Within PET-MAD-S 1.6 (machine-learned potential), GaAlAsSb in P3m1 is found to have a volume of 25.9 Å³/atom.
Within rSCAN, AgMn2InTe4 in I-42m is found to have a calculated band gap of 1.37 eV.
Pb3HfZrTiO9 in P3m1 (biaxially strained by -1% in the (0001) plane) was studied in revPBE, where its mean electron effective mass equals 1.34 m_e.
Co3Cu in P-6m2 was studied in SevenNet-0 (machine-learned potential), where its formation energy equals 0.07 eV/atom.
Within HSE06@PBE, Pb2Bi2Se5 in P-3m1 (biaxially strained by -2% in the (0001) plane) is found to have a calculated smallest direct gap of 0.831 eV.
BaPbZr2O6 in Pmm2 (-1.6% uniaxial strain along [001]) was studied in PBE0@PBE, where its calculated smallest direct gap equals 5.560 eV.
ScPbPI2 in P-6m2 (same cell size and shape as YPbPI2) was studied in r2SCAN+rVV10, where its mean distance to the nearest neighbour equals 3.018 Å and its mean distance from the Sc site to its 3 nearest neighbours equals 2.603 Å.
AuBNBr in P3m1 was studied in r²SCAN (remark: doubtful), where its density of states within about 0.2 eV of the Fermi level equals 0.139 states/eV per atom.
MgB2F8 in P-3m1 was studied in PBEsol+D3(BJ) (remark: doubtful: it includes the strain energy of another functional's geometry), where its formation energy equals -3.07 eV/atom.
Within PBE+U, La2PbSnO6 in R-3 is found to have a mean electron effective mass of 1.10 m_e.
wurtzite CdTe in P63mc was studied in PBEsol, where its bulk modulus equals 42 GPa. Measurements on CdTe (zincblende, F-43m) find a bulk modulus of 42 GPa (powder, high-pressure XRD).
Si2GeSn in P3m1 (-1.5% axial strain in the [11-20] direction) was studied in GFN1-xTB (tight binding), where its energy relative to the unstrained cell equals 1.577 meV/atom and its uniaxial stress, positive in tension equals -1.254 GPa.
Within PBEsol0, a 2D sheet of BN is found to have a calculated smallest direct gap of 6.821 eV.
Within r²SCAN, SiO2 in P6222 is found to have a lattice constant a of 5.062 Å, a lattice constant c of 5.545 Å, a density of 2.433 g/cm³, a mean distance to the nearest neighbour of 1.609 Å, a shortest distance from Si to its first shell of neighbours of 1.609 Å and a longest distance from Si to its first shell of neighbours of 1.609 Å. As measured, SiO2 (P6222) has a = 4.997, c = 5.455 Å (β-quartz) and a density of 2.52 g/cm³ (α-quartz (high-temperature form)).
CoNi2Si6 in I4/mmm (biaxially strained by +1% in the (110) plane) was studied in SevenNet-l3i5 (machine-learned potential), where its energy relative to the unstrained cell equals 0.809 meV/atom and its mean in-plane stress, positive in tension equals 1.008 GPa.
Within PBEsol, SnS2 in Fd-3m ([111] axis strained by +1.6%, remaining dimensions unchanged) is found to have a mean electron effective mass of 0.40 m_e.
Li4AgBr5 in I4/mmm (on the lattice of Li4AgCl5) was studied in PBE, where its mean distance to the nearest neighbour equals 2.582 Å and its mean distance from the Br site to its 6 nearest neighbours equals 2.650 Å.
Within PBEsol, columbite TiO2 (-0.8% axial strain in the [001] direction) is found to have a hole mass (harmonic mean over directions) of 1.512 m_e, an energy relative to the unstrained cell of 0.588 meV/atom and a uniaxial stress, positive in tension of -2.073 GPa. In the lab, unstrained TiO2 (anatase, I41/amd) shows a hole mass of 0.8 m_e.
GaZn in P4/mmm was studied in r²SCAN, where its formation energy equals 0.12 eV/atom.
PbZrO3 in Amm2 was studied in PBE, where its lattice constant a equals 4.163 Å, its lattice constant b equals 5.925 Å, its lattice constant c equals 6.081 Å, its density equals 7.670 g/cm³, its mean distance to the nearest neighbour equals 2.110 Å and its shortest distance from Zr to its first shell of neighbours equals 2.025 Å. When it is measured, a = 4.134, b = 5.89, c = 5.897 Å (diffraction, on the paper's own axes). When PbZrO3 (Pbam) is measured, the density is 8.3 g/cm³.
ScAl2BN4 in Cm was studied in PBE+D3(BJ), where its density equals 3.792 g/cm³, its mean distance to the nearest neighbour equals 1.764 Å, its lattice constant a equals 10.74 Å, its lattice constant b equals 2.904 Å, its lattice constant c equals 4.663 Å and its β of the conventional cell equals 93.54 °.
CdZnS2 in P3m1 (biaxially strained by -2% in the (11-20) plane) was studied in PET-OMAD-S (machine-learned potential), where its lowest optical phonon at the zone centre (negative if imaginary) equals 49.07 cm⁻¹.
Within PBEsol, Au4NCl in I-4m2 is found to have a formation energy of 0.58 eV/atom.
Within PBEsol, NbSi4C5 in Imm2 (at 4 GPa) is found to have a calculated band gap of 0.00 eV.
Within PBE, RuCoAl2 in P4/mmm is found to have a density of states within about 0.2 eV of the Fermi level of 0.578 states/eV per atom and a mean Fermi velocity of 3.803 10⁵ m/s.
Within r²SCAN, Fe6CoPt in P4/mmm is found to have a net magnetic moment of 2.40 μB/atom.
Within LDA, a 2D sheet of Al4TeSeS2 is found to have a mean electron effective mass of 0.41 m_e.
TiTaC2 in P4/mmm (on the lattice of VTaC2) was studied in PBEsol, where its density of states within about 0.2 eV of the Fermi level equals 0.280 states/eV per atom and its mean Fermi velocity equals 7.053 10⁵ m/s.
Within PET-OMat-S (machine-learned potential), AlB2-type BaGa2 is found to have a lowest optical phonon at the zone centre (negative if imaginary) of 63.92 cm⁻¹.
Nb2PtNiSi2 in P21/m was studied in PBE, where its volume equals 14.6 Å³/atom.
LiWO3 in R-3c was studied in PBE, where its formation energy equals -2.11 eV/atom.
Within PBEsol, SrAl2TiO6 in I-42m is found to have a formation energy of -2.87 eV/atom.